Simulation summary

monoclinic VMoSiGe3 [Cm] | GGA-PBEsol | formation energy -0.30 eV per atom
rhombohedral Mg2Cd5Te7 [R3m], +0.75% (0001) biaxial strain | HSE | volume 35.2 Å³ per atom
hexagonal CsHgNO3Cl2 [P6_3/mmc], -0.5% (10-10) biaxial strain | mTASK | calculated smallest direct gap 4.399 eV [experimental value: unstrained CsHgNO3Cl2 (P63/mmc): band gap 3.1 eV]
rhombohedral Pt3Cu4 [R3m], under 3 GPa | r²SCAN | calculated band gap 0.00 eV
orthorhombic Y5P4S [Immm] | PET-OMat-S (machine-learned potential) | volume 22.5 Å³ per atom
rhombohedral PbNiC2O6 [R-3m], under 7.5 GPa | M05-2X | net magnetic moment 0.20 μB per atom
rhombohedral MgTi3Ru4 [R-3m], -1% (0001) biaxial strain | HSE | volume 14.1 Å³ per atom
rhombohedral BaSrScSbO6 [R3] | DFT-LDA (remark: doubtful: it includes the strain energy of another functional's geometry) | formation energy -3.06 eV per atom
orthorhombic CoPtGeSi [Pmc2_1], +5.4% [001]/[100] shear strain | PET-OMat-S (machine-learned potential) | energy relative to the unstrained cell 12.14 meV/atom | shear stress 5.077 GPa
monoclinic MgSn2O3 [C2/m], -3% biaxial strain parallel to (001), zero out-of-plane strain | rev-vdW-DF2 | hole mass (harmonic mean over directions) 0.909 m_e | energy relative to the unstrained cell 15.31 meV/atom | mean in-plane stress, positive in tension -4.839 GPa
Mg2Hg3Te5 [I-4m2], -0.8% biaxial strain in the (001) plane | GGA-PBEsol (remark: doubtful: the gap is so narrow that the bands may be inverted) | hole mass (harmonic mean over directions) 0.087 m_e
Hg2Mg5S4Se3 [R3m], +4.5% biaxial strain in the (11-20) plane, other dimensions held | PET-MAD-S 1.6+D3(BJ) (machine-learned potential) | energy relative to the unstrained cell 35.23 meV/atom | mean in-plane stress, positive in tension 4.672 GPa